First-principles data

monoclinic Mo1 O2 in C2/m, No. 12 by BLYP → magnetization M 0.66 μ_B/atom
tetragonal As2 Fe1 N2 Sn1 Th2 in P-4m2, No. 115 by BEEF-vdW → magnetization M 0.25 μ_B/atom
VMnFeAl in F-43m by PBEsol+SOC → magnetization M 0.24 μ_B/atom [expt.: saturation moment per atom 0.21 μB (quaternary Heusler with Fe/Mn disorder, 3 K, isothermal magnetization)]
tetragonal Cr1 Pd6 Rh1 in P4/mmm, No. 123 by optB86b-vdW (remark: not the ground state; doubtful) → magnetization M 0.19 μ_B/atom
tetragonal O2 Pr2 Zr1 in I4/mmm, No. 139 by PBEsol+U+SOC (remark: doubtful: the cells may be in different spin or electronic states, so their differences needn't come from the stated change) → magnetization M 0.87 μ_B/atom
monoclinic Bi1 Cr1 I6 in C2, No. 5 by rVV10 → magnetization M 0.38 μ_B/atom
Ni2SiO4 spinel, pressurized to 20 GPa by PBEsol → magnetization M 0.57 μ_B/atom
K2NiF4-type Sr2VO4, +1.5% biaxial strain parallel to (001) by r2SCAN → magnetization M 0.14 μ_B/atom
rhombohedral Fe1 O6 Pb2 Zn1 in R3, No. 146, uniaxially strained by +1.5% along [0001] by r2SCAN → magnetization M 0.41 μ_B/atom
L21 MnNi2Sb by LDA (VWN) → magnetization M 0.96 μ_B/atom [expt.: saturation moment per atom 0.825 μB]
tetragonal Mg1 Ni8 in I4/mmm, No. 139, at the lattice parameters of Ni8Al by PBEsol → magnetization M 0.40 μ_B/atom
BaScRhO6 in P-31c, -3% biaxial strain in the (0001) plane by PBEsol → magnetization M 0.11 μ_B/atom